Calculated properties

PET-OMAD-S (machine-learned potential) gives MgCdHgSe3 (space group P3m1, #156) a volume of 27.7 Å³ per atom. DFT (PBEsol) gives ZrSi5C5Sn (space group Cm, #8) a volume of 12.7 Å³ per atom. DFT (PBEsol) predicts that 4H-SiC (space group P63mc, #186) ((0001) biaxial strain, ε = +4.5%) has a volume of 11.3 Å³ per atom. In experiments on unstrained SiC (R3m), the volume is 10.33 Å³/atom (diffraction). DFT (PBEsol) predicts that Nb5Ti3N8 (space group P2/m, #10) has a volume of 10.1 Å³ per atom. DFT (LDA) predicts that TiIrSi2 (space group Pmc21, #26) has a volume of 13.7 Å³ per atom. PET-OMat-S (machine-learned potential) predicts that Au2P3 (space group C2/m, #12) has a volume of 19.4 Å³ per atom. As measured, it has a volume of 18.77 Å³/atom (diffraction). DFT (PBEsol) predicts that Au2CuSn3 (space group R-3c) has a volume of 21.2 Å³ per atom. DFT (PBEsol) gives ordered Ta0.5Nb0.5Co3 (space group P-6m2, #187) (+2.4% [1-100] uniaxial strain) a volume of 11.6 Å³ per atom. DFT (PBE) predicts that B2 CoAl (space group Pm-3m, #221) (P = 3 GPa) has a volume of 11.5 Å³ per atom. SevenNet-l3i5 (machine-learned potential) predicts that ordered Ge0.7Si0.3 (space group R3m, #160) ((11-20) biaxial strain, ε = +1%) has a volume of 22.9 Å³ per atom. DFT (LDA) gives BN (space group P-6m2, #187) (+1.5% [11-20] uniaxial strain) a volume of 8.8 Å³ per atom. In the lab, unstrained BN (F-43m) shows a volume of 5.91 Å³/atom (diffraction). DFT (PBE) gives Os2Al3 (space group I4/mmm, #139) a volume of 14.0 Å³ per atom. PET-MAD-S 1.6 (machine-learned potential) gives TiWAl4 (space group Amm2, #38) a volume of 15.2 Å³ per atom. DFT (LDA) predicts that PdPtSi2 (space group P21/m) has a volume of 14.5 Å³ per atom. PET-OMat-S (machine-learned potential) gives ordered In0.75Al0.25N (space group Pm, #6) a volume of 14.6 Å³ per atom. DFT (r2SCAN) gives Si5C3 (space group Cm, #8) ((001) biaxial strain, ε = -1.6%) a volume of 12.4 Å³ per atom. PET-MAD-S 1.6 (machine-learned potential) gives SiGeO4 (space group Cmmm) a volume of 8.5 Å³ per atom. PET-MAD-S 1.6 (machine-learned potential) predicts that BeCdSi2P4 (space group I-4, #82) (P = 4 GPa) has a volume of 18.2 Å³ per atom. PET-OMAD-S (machine-learned potential) gives cubic CsGeCl3 (space group Pm-3m) a volume of 28.3 Å³ per atom. PET-OMat-S (machine-learned potential) predicts that AuAlZr2O6 (space group Pmm2) (at 5 GPa) has a volume of 13.2 Å³ per atom. rev-vdW-DF2 gives simple cubic As a volume of 20.2 Å³ per atom. When As (R-3m) is measured, the volume is 21.52 Å³/atom (299 K, diffraction). DFT (PBEsol) gives GeSi4C (space group P3m1) (+1% biaxial strain in the (0001) plane) a volume of 17.3 Å³ per atom. DFT (r2SCAN) gives ZrWTe4 (space group Pc, #7) a volume of 28.2 Å³ per atom. PET-MAD-S 1.6+D3(BJ) (machine-learned potential) predicts that SiC3 (space group P-4m2) (+3% biaxial strain in the (001) plane) has a volume of 8.3 Å³ per atom. CHGNet 0.3.0 (machine-learned potential) predicts that Ru2Cu3 (space group R-3m, #166) has a volume of 13.0 Å³ per atom. PET-MAD-S 1.6 (machine-learned potential) gives MgCd2Zn3O6 (space group C222) (+0.5% biaxial strain in the (010) plane) a volume of 13.1 Å³ per atom. DFT (PBE) predicts that orthorhombic tridymite (SiO2) (space group C2221) (+1% biaxial strain in the (001) plane) has a volume of 16.0 Å³ per atom. When unstrained SiO2 (C2221) is measured, the volume is 15.08 Å³/atom (diffraction). DFT (PBEsol) predicts that CdHgS2 (space group P3m1) (+2% uniaxial strain along [0001]) has a volume of 25.4 Å³ per atom. CHGNet 0.3.0 (machine-learned potential) gives AsTaO4 (space group Cmcm, #63) a volume of 14.0 Å³ per atom. SevenNet-l3i5 (machine-learned potential) predicts that WC-type CrC has a volume of 8.3 Å³ per atom. MACE-MPA-0 (machine-learned potential) gives Heusler LiAg2Sn (space group Fm-3m) a volume of 18.4 Å³ per atom. Experimentally, LiAg2Sn (Fm-3m) has a volume of 17.90 Å³/atom (293 K, diffraction). PET-OMat-S (machine-learned potential) predicts that ordered Ga2S1.5Te1.5 (space group Immm, #71) (P = 1 GPa) has a volume of 22.4 Å³ per atom.